First-principles data

tetragonal Cd2RbCsP2 in P4mm, #99, under biaxial strain of -0.8% in the (001) plane by PET-MAD-S 1.6+D3(BJ) (machine-learned potential) (remark: without LO-TO splitting) → top zone-centre optical mode 253 1/cm
huanzalaite (magnesium tungsten oxide) by r²SCAN → volumetric mass density 6.892 g/cm³, avg. NN distance rNN 1.871 Å, a-axis length 4.685 Å, lattice constant b 5.687 Å, lattice parameter c 4.923 Å, ∠(a, c) of the conventional cell 90.50 deg [lab value: density = 6841 kg/m³, or 6.841 g/cm³, a = 4.689, b = 5.675, c = 4.929 Å (on the paper's own axes)]
Sr5Al in R32 by MACE-MPA-0 (machine-learned potential) → lowest zone-center optical phonon frequency (negative if imaginary) -27.01 1/cm
tetragonal ordered Si1.5Ge0.5C in I-4m2, #119 by LDA → computed electronic band gap 0.0 eV
rhombohedral ordered Sc0.6Al0.4N in R-3m, #166, under biaxial strain of +3% in the (0001) plane by r2SCAN-L → computed electronic band gap 0.7 eV
orthorhombic Ga5PN3Sb in Imm2, #44 by HSE06 → computed electronic band gap 0.0 eV
In2NP in P3m1, -0.75% biaxial strain in the (0001) plane by HSEsol → computed electronic band gap 0.0 eV
cubic PbNiRhCd in F-43m, #216 by LDA → enthalpy of formation 0.1 eV atom⁻¹
orthorhombic PbCs2BrI3 in Immm, #71, under biaxial strain of +1.6% in the (001) plane by PBEsol (remark: without LO-TO splitting) → top zone-centre optical mode 94 1/cm
SrScRu2Ge2 in P4mm by AM05 → volume per atom 21 A^3/atom
orthorhombic yttrium scandate in Imma, #74 by SevenNet-0 (machine-learned potential) → enthalpy of formation -3.5 eV atom⁻¹
Nb2RhNiCu2Al2 in P-4m2 by PET-OMat-S (machine-learned potential) → lowest zone-center optical phonon frequency (negative if imaginary) 52.80 1/cm
trigonal Ti2MoHfS8 in P3m1, #156 by rVV10 → DOS within ~0.4 eV of EF 0.343 states/eV per atom, VRH shear modulus G 29.85 GPa, modulus of elasticity (Hill average) 73.05 GPa, single-crystal elastic constant C11 143.9 GPa, single-crystal elastic constant C12 28.37 GPa, single-crystal elastic constant C13 13.23 GPa
tetragonal indium vanadate in I4_1/a, #88 by vdW-DF3-opt1 → volume per atom 11 A^3/atom [lab value: InVO4 (Cmcm): volume = 13.53 Å³/atom (diffraction)]
rhombohedral HfAg2I6 in R-3, #148 by evGW0@r2SCAN → computed electronic band gap 3.0 eV
SrHfPt2 in Cmmm by PBEsol → DOS within ~0.4 eV of EF 0.540 states/eV per atom
InLiSn in F-43m by OFR2 → enthalpy of formation -0.1 eV atom⁻¹
monoclinic TaNb2 in C2/m, #12 by LDA → enthalpy of formation 0.0 eV atom⁻¹
triclinic CdAgLiSiSe3Te in P1, #1 by PBEsol (remark: doubtful) → static dielectric constant κ 11
tetragonal AuMnSc2C in P4/mmm, #123 by PBEsol (remark: not the ground state) → single-crystal elastic constant C33 192.3 GPa, single-crystal elastic constant C44 59.73 GPa, polycrystalline Poisson's ratio ν (Hill average) 0.068, longitudinal sound speed in the polycrystalline material 4.598 km/s, transverse acoustic velocity vT in polycrystalline form 3.130 km/s, elastic-constant Debye temperature TD 410.6 K
La2AlPtGe2 in Pc by PBEsol → volume per atom 23 A^3/atom
cubic PdNiMg2 in Fm-3m, #225 by PBEsol → computed electronic band gap 0.0 eV
tetragonal InCuPt2 in I4/mmm, #139 by PBEsol → elastic-constant Debye temperature TD 270.9 K
trigonal TlSrO6I in P312, #149 by PBEsol+D3 → computed electronic band gap 1.2 eV